Crystal & Symmetry & System & Functional & Remark & Result & expt. \\
\hline
hexagonal dilithium peroxide & #194 & substitutional Rh on the Li site (RhLi) (site 2 of 2), site fraction 1/16 & SCAN+rVV10 & doubtful: it includes the strain energy of another functional's geometry & substitution energy E$_{sub}$ 2.48 eV & - \\
Hf$_6$Fe$_5$Ni intermetallic & #71 & (001) surface, slab thickness = 13.2 Å & r2SCAN meta-GGA & - & work function 4.31 eV & - \\
MgMoO4 & C2/c & sheet, 2 layers & r2SCAN+D3(BJ) & - & electron affinity 4.91 eV & - \\
Al$_2$SeS$_2$ & #9 & - & rev-vdW-DF2 & - & theoretical E$_g$ 2.21 eV & - \\
Ge$_3$Si$_4$ & #119 & neutral Ge-site vacancy (VGe) (site 4 of 4), supercell size: 28 atoms, chemical potential limit: Ge-rich & HSE06 hybrid DFT & doubtful: it includes the strain energy of another functional's geometry & formation energy E$_f$ 3.78 eV & - \\
Ba5SSe4 & Immm & - & HSE06 hybrid DFT & - & length of lattice vector a 4.657 Å; b lattice parameter 6.595 Å; cell length c 23.30 Å; mass per unit volume 4.801 g/cc; average nearest-neighbor distance ⟨d$_{NN}$⟩ 3.275 Å; shortest interatomic contact 3.234 Å & - \\
ordered Hf$_{0.2}$Zr$_{0.8}$C & #139 & - & SOGGA & - & mean density of states in a window of roughly ±0.4 eV centred on E$_F$ 0.145 states/eV per atom & - \\
NbVO$_5$ (niobium vanadium oxide) & #12 & substitutional Ti on the Nb site (Ti$_\text{Nb}$), site fraction 1/6 & r2SCAN+D3(BJ) & - & doped-site bond distance d$_{avg}$, averaged over the 6 nearest neighbours 1.978 Å; per-atom volume change ΔV/V$_0$ -0.099 % & - \\
cubic double perovskite strontium aluminum tantalate & - & substitutional Mn on the Ta site (MnTa), site fraction 1/4 & DFT (PBEsol) & doubtful: the moment doesn't fit the electron count, so bands are partly filled on this k-mesh & total spin magnetic moment of the cell 2.66 μ_B; largest atomic spin magnetic moment 2.206 μ_B & - \\
MgLaAg intermetallic & #157 & substitutional Pt on the Ag site (PtAg) (next to 3 La and 6 Mg), site fraction 1/9 & AM05 & doubtful: it includes the strain energy of another functional's geometry & substitution energy E$_{sub}$ -1.49 eV & - \\
mercury(II) telluride & #154 & substitutional Ca on the Hg site (CaHg), site fraction 1/12 & HSE06 hybrid DFT & - & theoretical widest DOS gap near the Fermi level E$_F$ 1.121 eV; theoretical energy gap between occupied and unoccupied states 1.121 eV & undoped HgTe (F-43m): band gap 0 eV (a semimetal, at an unstated temperature) \\
Cs4NiO4 & C2/m & - & DFT (PBEsol) & - & net spin moment 0.22 μ_B/atom & - \\
FrLuS$_2$ (francium lutetium sulfide) & - & thin film exposing the (11$\bar{2}$0) face, approximately 8 Å thick, indexed in the ordered unit cell, with Rb on the outermost Fr sites & HSE06 hybrid DFT & - & theoretical smallest valence-to-conduction band gap at the same k-point 3.203 eV & - \\
CsRb$_2$Au$_3$SbAs & #8 & - & HSE06 hybrid DFT & - & median energy of optical transitions 3.645 eV & - \\
Nb$_2$MnPd intermetallic & #123 & substitutional Cu on the Pd site (CuPd), site fraction 1/8 & r2SCAN meta-GGA & - & length of lattice vector a 2.908 Å; cell length c 7.224 Å; doped-site bond distance d$_{avg}$, averaged over the 12 nearest neighbours 2.880 Å; per-atom volume change ΔV/V$_0$ -0.365 % & - \\
MoIr$_2$Co intermetallic & #139 & - & DFT (PBEsol) & - & lowest zone-center optical phonon frequency (negative if imaginary) 133.6 cm⁻¹ & - \\
ordered Mg$_2$In$_{2.5}$Ga$_{0.5}$ & #2 & neutral In-site vacancy (VIn) (next to 1 Ga, 4 In and 7 Mg), 30-atom supercell & DFT (PBEsol) & - & mean density of states in a window of roughly ±0.4 eV centred on E$_F$ 0.396 states/eV per atom & - \\
AlIn$_4$As$_2$Sb$_3$ & #8 & - & r2SCAN meta-GGA & - & average distance between In and its 4 nearest neighbours 2.753 Å; average distance between Al and its 4 nearest neighbours 2.632 Å & - \\
RbO4I & I41/a & (001) surface, 12.9 Å film & r2SCAN meta-GGA & - & ionisation energy 8.03 eV & - \\
NiSnSb (nickel tin antimonide) & #166 & substitutional Bi on the Sb site (BiSb), site fraction 1/8 & DFT (PBEsol) & - & mean density of states in a window of roughly ±0.4 eV centred on E$_F$ 0.514 states/eV per atom & - \\
TaNi$_4$Ga intermetallic & #12 & (100) surface, slab thickness = 8.5 Å & vdW-DF3-opt1 & - & work function 4.90 eV & - \\
Nb$_4$IrPd$_3$Si$_4$ (niobium iridium palladium silicide) & #6 & substitutional Al on the Si site (AlSi) (site 4 of 4), site fraction 1/8 & HSE06 hybrid DFT & - & substitution energy E$_{sub}$ 0.68 eV & - \\
ordered Cd$_{0.75}$Hg$_{0.25}$O(110) & #31 & slab thickness = 9.6 Å & HISS & - & theoretical E$_g$ 2.11 eV & - \\
A15 Ta$_3$Sn & - & substitutional In on the Ta site (InTa), site fraction 1/24 & r2SCAN meta-GGA & - & length of lattice vector a 5.306 Å; doped-site bond distance d$_{avg}$, averaged over the 14 nearest neighbours 3.140 Å; per-atom volume change ΔV/V$_0$ 0.733 % & - \\
MgZn$_3$S$_3$Te & #6 & - & DFT (PBEsol) & - & theoretical widest DOS gap near the Fermi level E$_F$ 1.153 eV; theoretical energy gap between occupied and unoccupied states 1.153 eV & - \\
PdF4 & Fdd2 & (100) surface, 11.5 Å film & HISS & - & ionisation energy 11.05 eV & - \\
stibnite Sb2S3 & Pnma & Pb substituting for Sb (3-fold site), 1 in 16 & DFT-LDA & doubtful: it includes the strain energy of another functional's geometry & substitution energy E$_{sub}$ 0.29 eV & - \\
In2AsSb & Pmc21 & (110) surface, 3.9 Å film & TM & doubtful: it includes the strain energy of another functional's geometry & surface energy σ 0.42 J/m2 & - \\
MnCo$_4$ intermetallic & #87 & (110) surface, slab thickness = 7.7 Å & HSE12 & doubtful: it includes the strain energy of another functional's geometry & surface energy σ 1.89 J/m2 & - \\
Zr2PdZn2 & P4/mbm & neutral Zn-on-Pd antisite, 30-atom cell & WC & - & mean density of states in a window of roughly ±0.4 eV centred on E$_F$ 0.783 states/eV per atom & - \\
Ga3Al2As4Sb & Cm & (010) surface, 4.1 Å film & r2SCAN meta-GGA & - & electron affinity 3.60 eV & - \\
Mg$_6$AlO$_8$ (magnesium aluminum oxide) & #225 & neutral O-site vacancy (VO) (6-fold site), 60-atom host supercell, chemical potentials taken from the elemental phases & HSE06 hybrid DFT & doubtful: it includes the strain energy of another functional's geometry & formation energy E$_f$ 0.22 eV & - \\